Calculations on orthorhombic intermetallic Sr$_{2}$Au$_{3}$Ga [Pmm2, #25] with r²SCAN yield a lattice constant a of 4.017 Å, a lattice constant b of 4.641 Å and a lattice constant c of 8.098 Å.
Calculations on Li substituting for Na (next to 4 As, 5 Na and 3 Tl) in Na2TlAs [P21/m] (1 in 24) with r²SCAN yield a lattice constant a of 6.362 Å, a lattice constant b of 4.488 Å, a lattice constant c of 7.865 Å, a mean distance from the doped site to its 12 nearest neighbours of 3.254 Å and a change in volume per atom of -0.788 %.
In the lab, BaIrO3 (5H, C2/m) shows a density of 9.08 g/cm³ (crystallographic density). With r²SCAN, we obtain for hexagonal barium iridium trioxide [P6$_{3}$mc, #186] a lattice constant a of 5.779 Å, a lattice constant c of 5.094 Å, a density of 8.512 g/cm³, a mean distance to the nearest neighbour of 2.189 Å and a shortest distance between two atoms of 2.023 Å.
Calculations on monoclinic Pt$_{2}$S$_{3}$Se [Pm, #6] with r2SCAN+D3(BJ) yield a lattice constant a of 5.145 Å, a lattice constant b of 3.592 Å, a lattice constant c of 6.224 Å, a density of 8.159 g/cm³, a mean distance to the nearest neighbour of 2.404 Å and a mean distance from Se to its 3 nearest neighbours of 2.488 Å.
Calculations on La substituting for Y (next to 2 As and 4 Se) in Y4AsSe3 [I4/mmm] (1 in 16) with r²SCAN yield a lattice constant a of 5.793 Å, a lattice constant c of 11.63 Å, a mean distance from the doped site to its 6 nearest neighbours of 2.974 Å and a change in volume per atom of 1.254 %.
With r²SCAN, we obtain for Zn substituting for Pd (12-fold site) in Pd7SnP2 [Fmmm] (1 in 21) a lattice constant a of 5.714 Å, a lattice constant b of 5.658 Å, a lattice constant c of 19.25 Å, a mean distance from the doped site to its 12 nearest neighbours of 2.840 Å and a change in volume per atom of 0.184 %.
Calculations on Mn-site vanadium in tetragonal intermetallic MnCoPd$_{3}$Ni$_{3}$ [P4mm, #99] (on 1 of 4 sublattice sites) with PBEsol yield a lattice constant a of 3.696 Å, a lattice constant c of 7.233 Å, a mean distance from the doped site to its 12 nearest neighbours of 2.548 Å and a change in volume per atom of -0.317 %.
With r²SCAN, we obtain for F substituting for C in Mo2GaC MAX phase [P63/mmc] (1 in 8) a lattice constant a of 3.051 Å, a lattice constant c of 13.31 Å, a mean distance from the doped site to its 6 nearest neighbours of 2.438 Å and a change in volume per atom of 1.360 %.
Calculations on orthorhombic Sn$_{4}$C$_{2}$PSe [Amm2, #38] with PBEsol yield a lattice constant a of 12.66 Å, a lattice constant b of 3.614 Å, a lattice constant c of 6.250 Å, a density of 7.068 g/cm³, a mean distance to the nearest neighbour of 2.525 Å and a mean distance from P to its 6 nearest neighbours of 2.710 Å.
Calculations on hexagonal TaW$_{3}$S$_{2}$Se$_{6}$ [P-6m2, #187] with r2SCAN+D3(BJ) yield a lattice constant a of 3.300 Å and a lattice constant c of 25.75 Å.
Calculations on tetragonal intermetallic BaLaAu$_{4}$ [I-4m2, #119] with r²SCAN yield a lattice constant a of 4.258 Å, a lattice constant c of 17.83 Å, a density of 10.93 g/cm³, a mean distance to the nearest neighbour of 2.916 Å and a shortest distance between two atoms of 2.711 Å.
With r²SCAN, we obtain for tetragonal intermetallic Ti$_{5}$MoZn$_{4}$ [P4/mmm, #123] a lattice constant a of 3.175 Å, a lattice constant c of 15.31 Å, a density of 6.420 g/cm³, a mean distance to the nearest neighbour of 2.707 Å and a shortest distance between two atoms of 2.682 Å.
With r2SCAN+D3(BJ), we obtain for monoclinic TiSnS$_{3}$Se [Cm, #8] a lattice constant a of 13.36 Å, a lattice constant b of 3.575 Å, a lattice constant c of 6.315 Å, a density of 4.242 g/cm³, a mean distance to the nearest neighbour of 2.493 Å and a β of the conventional cell of 117.5 °.
With r2SCAN+rVV10, we obtain for MoVSe2Te2 [P3m1] a lattice constant a of 3.447 Å and a lattice constant c of 13.50 Å.
Calculations on Mg-site Co in antifluorite dimagnesium germanide [Fm-3m, #225] (on 1 of 32 sublattice sites) with r²SCAN yield a lattice constant a of 6.346 Å, a mean distance from the doped site to its 4 nearest neighbours of 2.665 Å and a change in volume per atom of -0.977 %.
Calculations on Zr-site Sc in monoclinic thallium lead zirconium selenide Tl$_{2}$PbZrSe$_{4}$ [C2/c, #15] (on 1 of 4 sublattice sites) with r²SCAN yield a lattice constant a of 15.84 Å, a lattice constant b of 8.548 Å, a lattice constant c of 7.139 Å, a mean distance from the doped site to its 6 nearest neighbours of 2.751 Å and a change in volume per atom of -0.838 %.
Calculations on Au-site Ag in orthorhombic intermetallic AuAl [Pnma, #62] (25% Ag doping) with r²SCAN (remark: doubtful: the cells may differ in a second way, such as a distortion that only some of them made, so their differences needn't come from the stated change) yield a lattice constant a of 6.452 Å, a lattice constant b of 3.261 Å, a lattice constant c of 6.487 Å, a mean distance from the doped site to its 10 nearest neighbours of 2.831 Å and a change in volume per atom of -1.219 %.
Calculations on Zn-site In in cubic intermetallic ZrTiZn$_{4}$ [F-43m, #216] (on 1 of 16 sublattice sites) with r²SCAN yield a lattice constant a of 7.279 Å, a mean distance from the doped site to its 6 nearest neighbours of 2.664 Å and a change in volume per atom of 2.447 %.
In experiments on CsZn4P3 (P4/mmm), a = 4.085, c = 10.333 Å (200 K, diffraction). Calculations on CsZn4P3 [#123] with r²SCAN yield a lattice constant a of 4.060 Å and a lattice constant c of 10.41 Å.
Calculations on Co-site Zn in tetragonal barium cobalt germanide BaCo$_{2}$Ge$_{2}$ [I4/mmm, #139] (10% Zn doping) with r²SCAN yield a lattice constant a of 4.022 Å, a lattice constant c of 12.29 Å, a mean distance from the doped site to its 4 nearest neighbours of 2.432 Å and a change in volume per atom of 1.600 %.
With PBEsol, we obtain for Zn-site Mg in tetragonal manganese ruthenium zinc nitride Mn$_{2}$RuZnN [P4/mmm, #123] (on 1 of 8 sublattice sites) a lattice constant a of 3.770 Å, a lattice constant c of 3.999 Å, a mean distance from the doped site to its 12 nearest neighbours of 2.754 Å and a change in volume per atom of 0.508 %.
Calculations on rhombohedral intermetallic Sc$_{4}$RhPd$_{2}$Ag [R-3m, #166] with r²SCAN yield a lattice constant a of 4.667 Å, a lattice constant c of 22.96 Å, a density of 6.941 g/cm³, a mean distance to the nearest neighbour of 2.785 Å and a shortest distance between two atoms of 2.761 Å.
Calculations on Cl-site O in trigonal thallium cobalt bismuth chloride TlCoBiCl$_{6}$ [P312, #149] (on 1 of 18 sublattice sites) with HSE06 yield a lattice constant a of 6.749 Å, a lattice constant c of 7.069 Å, a mean distance from the doped site to its 2 nearest neighbours of 1.975 Å and a change in volume per atom of -3.531 %.
Calculations on Te-site I in tetragonal VSiTe [P4/nmm, #129] (on 1 of 8 sublattice sites) with r2SCAN+D3(BJ) yield a lattice constant a of 3.433 Å, a lattice constant c of 9.636 Å, a mean distance from the doped site to its 4 nearest neighbours of 2.828 Å and a change in volume per atom of 0.853 %.
Calculations on Sr-site Rb (8-fold site) in monoclinic strontium orthogermanate [P2$_{1}$/c, #14] (on 1 of 8 sublattice sites) with HSE06 yield a lattice constant a of 5.896 Å, a lattice constant b of 7.306 Å, a lattice constant c of 11.43 Å, a mean distance from the doped site to its 8 nearest neighbours of 2.893 Å and a change in volume per atom of 4.190 %.
With r²SCAN, we obtain for ScCuZrSe4 [Imma] a lattice constant a of 7.717 Å, a lattice constant b of 7.742 Å and a lattice constant c of 10.91 Å.
With r²SCAN, we obtain for Pt substituting for Ni (site 3 of 4) in NiFe [R3m] (25% Pt) a lattice constant a of 2.597 Å, a lattice constant c of 49.66 Å, a mean distance from the doped site to its 12 nearest neighbours of 2.638 Å and a change in volume per atom of 7.604 %.
Calculations on As-site Si in trigonal yttrium arsenide Y$_{5}$As$_{3}$ [P-31m, #162] (on 1 of 18 sublattice sites) with r²SCAN yield a lattice constant a of 8.500 Å, a lattice constant c of 6.141 Å, a mean distance from the doped site to its 11 nearest neighbours of 3.156 Å and a change in volume per atom of 0.196 %.
With PBEsol, we obtain for tetragonal intermetallic ErAu$_{4}$ [I4/m, #87] a lattice constant a of 6.640 Å, a lattice constant c of 4.189 Å, a density of 17.18 g/cm³, a mean distance to the nearest neighbour of 2.926 Å and a shortest distance between two atoms of 2.915 Å.
With r²SCAN, we obtain for Te substituting for At in K2LaO6At [Fm-3m] (1 in 4) a lattice constant a of 8.649 Å, a mean distance from the doped site to its 6 nearest neighbours of 1.929 Å and a change in volume per atom of -0.714 %.
Calculations on Cu-site Ag in monoclinic intermetallic Hf$_{3}$Cu$_{2}$Al$_{7}$ [C2/m, #12] (on 1 of 6 sublattice sites) with r²SCAN yield a lattice constant a of 9.099 Å, a lattice constant b of 5.255 Å, a lattice constant c of 8.694 Å, a mean distance from the doped site to its 6 nearest neighbours of 2.564 Å and a change in volume per atom of 1.126 %.
Calculations on Ga5N2P2As [Imm2] with HSE06 yield a lattice constant a of 3.653 Å, a lattice constant b of 3.654 Å, a lattice constant c of 24.98 Å, a density of 5.114 g/cm³, a mean distance to the nearest neighbour of 2.188 Å and a shortest distance between two atoms of 2.034 Å.